{"formula": "Sr2HfPbO6", "sg": "P4/mmm", "xc": "PBE", "volume per atom [Å³/atom]": 14.9}
{"formula": "WP", "sg": "P63/mmc, #194", "expt.": "WP (Pnma): volume = 14.39 Å³/atom (diffraction)", "xc": "PBEsol", "volume per atom [Å³/atom]": 14.2}
{"formula": "Co4GeSi", "sg": "P-6m2", "case": "at 6 GPa", "xc": "revPBE", "electronic DOS in a window of about ±0.2 eV centered on the Fermi energy [states/eV per atom]": 0.932}
{"formula": "B6N5P", "sg": "R32, #155", "xc": "LDA", "remark": "doubtful: it includes the strain energy of another functional's geometry", "E_form [eV per atom]": -1.18}